crystal; space group; system; functional; remark; result; expt.
orthorhombic GeS2; No. 33; -; PBEsol; -; E_f -0.32 eV/atom; GeS2 (P21/c): formation enthalpy = -125 kJ/mol, or -0.431 eV per atom (at 298 K, by fluorine bomb calorimetry)
SrZn5; P6/mmm; on the lattice of SrPt5; r²SCAN; -; minimum optical phonon frequency ω_min at the Γ point (imaginary modes negative) 87.33 cm-1; -
Rb2BaCd2O4; C2/m; -; r²SCAN; without LO-TO splitting; ω_max(Γ) 487 cm-1; -
monoclinic ordered Sc0.75Ga0.25N; No. 12; -; r²SCAN; -; minimum optical phonon frequency ω_min at the Γ point (imaginary modes negative) 104.1 cm-1; -
hexagonal La2PtPdP2; No. 187; -; PBEsol; without LO-TO splitting; ω_max(Γ) 290 cm-1; -
monoclinic Sr2CN2Cl2; No. 12; -; PBEsol; -; "minimum optical phonon frequency ω_min at the Γ point (imaginary modes negative) 89.15 cm-1; direction-averaged lattice contribution to the thermal conductivity at 300 K 4.054 W m-1 K-1; lattice thermal conductivity (κxx + κyy + κzz)/3 at 300 K with one isotope per element 4.088 W m-1 K-1"; -
trigonal InAl5AsSb5; No. 156; at a pressure of 1.5 GPa; HSE06; -; mean atomic volume 28.4 Å³/atom; -
rhombohedral MnF3; No. 167; with the lattice vectors of CoF3; WC; -; largest local magnetic moment (spin contribution) 3.651 μB; unstrained MnF3 (monoclinic, C2/c): ordered moment = 4 μB (for Mn, 4.2 K)
tetragonal HfMnAu4; No. 123; -; HSE06; -; calculated Eg 0.00 eV; -
CsGaSbH; P3m1; -; PET-OMat-S (machine-learned potential); -; mean atomic volume 29.7 Å³/atom; -
monoclinic SrY2F8; No. 12; uniaxial strain ∥ [001]: -0.5%; HSE06+BSE; -; "binding energy of the first direct exciton 1.693 eV; optical gap (lowest bright exciton) 7.794 eV; n(589 nm) with excitonic effects 1.635"; -
cubic Ba2TlTaO6; No. 225; -; r²SCAN-L; -; mean atomic volume 15.1 Å³/atom; -
triclinic Hf3Se2S3Te; No. 1; -; HSE06+D3; -; mean atomic volume 25.4 Å³/atom; -
tetragonal Cd2AsI; No. 122; at a pressure of 1 GPa; HSE06; -; "cell parameter a 6.434 Å; unit cell dimension c 12.90 Å; ρ_calc 5.306 g/cm3; avg. NN distance rNN 2.683 Å; distance from iodine to the closest atom in its first coordination shell 3.076 Å; longest I bond length in the first coordination shell 3.076 Å"; -
hexagonal Zn4S3O; No. 186; -; LDA; doubtful: it includes the strain energy of another functional's geometry; energy relative to the composition-weighted average of ZnO and ZnS in their P63mc forms 46.62 meV atom⁻¹; -
AgGa3As2S2; P-4m2; on the lattice of AgGa3As2Se2; BLYP; -; calculated Eg 0.00 eV; -
β-GaSe; -; -; DD-RSH-CAM; -; calculated direct gap Eg,dir 2.342 eV; smallest direct gap = 1.97 eV (powder, diffuse reflectance)
rhombohedral CsInS2; No. 166; -; PBEsol; -; E_f -0.90 eV/atom; -
tetragonal BeC2; No. 136; -; r²SCAN+rVV10; -; minimum optical phonon frequency ω_min at the Γ point (imaginary modes negative) -444.6 cm-1; -
HfSeH2; R3m; -; WC; doubtful; directionally averaged hole effective mass (harmonic mean) 0.070 m₀; -
AlB2-type ScB2; -; uniaxial strain ∥ [0001]: +3%; OFR2; -; mean atomic volume 10.3 Å³/atom; unstrained ScB2 (P6/mmm): volume = 10.08 Å³/atom (diffraction)
tetragonal ordered CdSe0.5Te0.5; No. 122; -; vdW-DF-cx; -; calculated Eg 0.45 eV; -
cubic HfAuMg2; No. 216; -; vdW-DF3-opt2; -; "polycrystalline Poisson's ratio ν (Hill average) 0.325; polycrystalline longitudinal sound velocity 3.879 km s⁻¹; polycrystalline shear wave velocity 1.976 km s⁻¹; elastic Debye temperature θD 247.4 K"; -
Sc2NiZnSi2; Pmm2; -; PBEsol; doubtful: it relaxed to a cell whose proportions differ from the given one's by over 8%; E_f -0.74 eV/atom; -
full-Heusler Ba2AuSb; -; -; HSE06; -; calculated direct gap Eg,dir 1.361 eV; -
cubic Mn2FeGa; -; -; MACE-MPA-0 (machine-learned potential); without LO-TO splitting; ω_max(Γ) 240 cm-1; -
rhombohedral AgInSe2; No. 166; uniaxial strain ∥ [1-100]: -1.5%; r²SCAN; without LO-TO splitting; ω_max(Γ) 178 cm-1; unstrained AgInSe2 (I-42d): highest zone-centre phonon = 219 cm⁻¹ (single crystal, polarised far-infrared reflectivity at room temperature)
Cs2MgZnSTe2; Cm; -; TASK; -; directionally averaged hole effective mass (harmonic mean) 0.818 m₀; -
triclinic La3YS8; No. 1; -; optPBE-vdW; doubtful: it relaxed to a cell whose proportions differ from the given one's by over 8%; mean atomic volume 26.0 Å³/atom; -
hexagonal NiSn; No. 194; uniaxial strain ∥ [0001]: -0.75%; r²SCAN; -; minimum optical phonon frequency ω_min at the Γ point (imaginary modes negative) 135.8 cm-1; -
Ba3SrMg2As4; Cm; -; PBEsol; doubtful; "⟨ε∞⟩ 9.460; mean long-wavelength refractive index 3.076"; -
trigonal ordered MoSSe0.5Te0.5; No. 156; -; rVV10; -; average DOS within approximately ±0.2 eV of the Fermi level 0.411 states/eV per atom; -